Calculated properties

## NiPt₂Te₆ [R3̄, #148]
PET-OMAD-S (machine-learned potential) results
shear modulus (Hill average): 30.08 GPa
Young's modulus (Hill average): 78.63 GPa
highest zone-centre vibration of the computed cell: 217.5 cm⁻¹
energy of mixing from PtTe2 and NiTe2 in the P-3m1 structure: 5.743 meV/atom
Poisson's ratio (Hill average): 0.307
longitudinal speed of sound in a polycrystal: 3.366 km/s

## CuGa2AsS2 [I-4m2], +1% uniaxial strain along [100]
HSE06 hybrid DFT results
volume: 20 Å³ per atom

## SnTi₂CGe₂ [I4̄m2, #119], on the lattice of SnSi2CGe2
r2SCAN meta-GGA results
density of states within about 0.2 eV of the Fermi level: 0.399 states/eV per atom

## CoGe₂ [Cmce, #64]
PET-MAD-S 1.6 (machine-learned potential) results
volume: 14 Å³ per atom

## LaRu₂Si₂N [I4/mmm, #139]
DFT (PBEsol) results
remark: without LO-TO splitting
highest zone-center phonon: 983 cm⁻¹

## HfPdIn [P6₃/mmc, #194]
MACE-MPA-0 (machine-learned potential) results
lowest optical phonon at the zone centre (negative if imaginary): 50.77 cm⁻¹

## Ti₂AlN [P6₃/mmc, #194], +2% uniaxial strain along [1-100], other dimensions held
MACE-MPA-0 (machine-learned potential) results
energy relative to the unstrained cell: 4.722 meV/atom
uniaxial stress, positive in tension: 5.605 GPa

## La₃LuO₆ [P3m1, #156], +3.6% uniaxial strain along [0001], other dimensions held
r2SCAN meta-GGA results
calculated smallest direct gap: 4.344 eV

## V₂Pd₈NiRu [C2/m, #12], +2.4% uniaxial strain along [010], other dimensions held
HSE06 hybrid DFT results
density of states within about 0.4 eV of the Fermi level: 0.715 states/eV per atom
energy relative to the unstrained cell: 7.141 meV/atom
uniaxial stress, positive in tension: 6.448 GPa

## Th₂N₂Se [P3̄m1, #164], -1% uniaxial strain along [1-100]
r2SCAN meta-GGA results
calculated smallest direct gap: 1.889 eV

## TaRu₃Al₂ [Cmmm, #65]
HSEsol results
volume: 14 Å³ per atom

## CaAgTeI [R3̄m, #166]
DFT-LDA results
formation energy: -1.2 eV per atom

## orthorhombic WSnO₄, +0.5% biaxial strain in the (001) plane
r2SCAN meta-GGA results
volume: 14 Å³ per atom
experiment: unstrained WSnO4 (Pnna): volume = 13.65 Å³/atom (diffraction)

## NbAu2 [P6/mmm]
DFT (PBEsol) results
remark: without LO-TO splitting
highest zone-center phonon: 177 cm⁻¹

## La₃ZnIn₂ [P4/mmm, #123]
HSE06 hybrid DFT results
elastic constant C33: 69.09 GPa
elastic constant C44: 42.52 GPa
Poisson's ratio (Hill average): 0.254
longitudinal speed of sound in a polycrystal: 3.623 km/s
transverse speed of sound in a polycrystal: 2.080 km/s
elastic Debye temperature: 222.2 K

## Ag2InGaSe2Te2 [C2]
HSE06 hybrid DFT results
volume: 30 Å³ per atom

## NiPtO3 [R-3]
PBEsol+SOC results
magnetic moment: 0.0 μB per atom

## In2Al2P3As [P3m1]
DFT (PBEsol) results
formation energy: -0.3 eV per atom

## BaAuSi [P63/mmc]
r2SCAN meta-GGA results
phonon-limited resistivity at 300 K: 35 μΩ cm

## Ti₂Cu₅Pd [I4/mmm, #139]
PBEsol+DMFT results
largest lasting moment of a d shell in the paramagnet: 0.719 μB
largest instantaneous moment of a d shell: 1.750 μB
mass enhancement of the quasiparticles: 1.452

## AlZrZn2 [P4/mmm]
r2SCAN meta-GGA results
lowest optical phonon at the zone centre (negative if imaginary): 132.2 cm⁻¹

## BaFeRhP₂ [I4̄m2, #119]
r2SCAN meta-GGA results
volume: 19 Å³ per atom

## Cs4IF3 [Pm-3m]
DFT (PBEsol) results
transverse speed of sound in a polycrystal: 1.352 km/s
elastic Debye temperature: 133.4 K

## AuCu3 [Pmm2]
SCAN+rVV10 results
density of states within about 0.2 eV of the Fermi level: 0.290 states/eV per atom
mean Fermi velocity: 8.896 10⁵ m/s

## Ba₂Zn₂SiIn [P6̄m2, #187]
mBEEF results
density of states within about 0.2 eV of the Fermi level: 0.489 states/eV per atom

## Sc2InAlN4 [Pm], +1.5% biaxial strain in the (010) plane, other dimensions held
DFT (PBEsol) results
calculated smallest direct gap: 1.923 eV

## RhAu [Fddd, #70]
WC results
volume: 16 Å³ per atom

## CuAu-ordered CuInS₂
DFT (PBEsol) results
volume: 21 Å³ per atom
experiment: CuInS2 (I-42d): volume = 21.22 Å³/atom (diffraction)

## Li2BrClF8 [P-4]
PET-MAD-S 1.6 (machine-learned potential) results
remark: doubtful: it relaxed to a cell whose proportions differ from the given one's by over 8%
bulk modulus: 18 GPa

## BaHOBr [P6₃mc, #186]
DFT (PBEsol) results
lowest optical phonon at the zone centre (negative if imaginary): 19.47 cm⁻¹

## VSe₂ [Pnma, #62]
HSE06 hybrid DFT results
calculated band gap: 0.0 eV

## B₇P₂As₃Sb₂ [R3m, #160], +3.6% biaxial strain in the (11-20) plane
r2SCAN meta-GGA results
mean in-plane stress, positive in tension: 10.80 GPa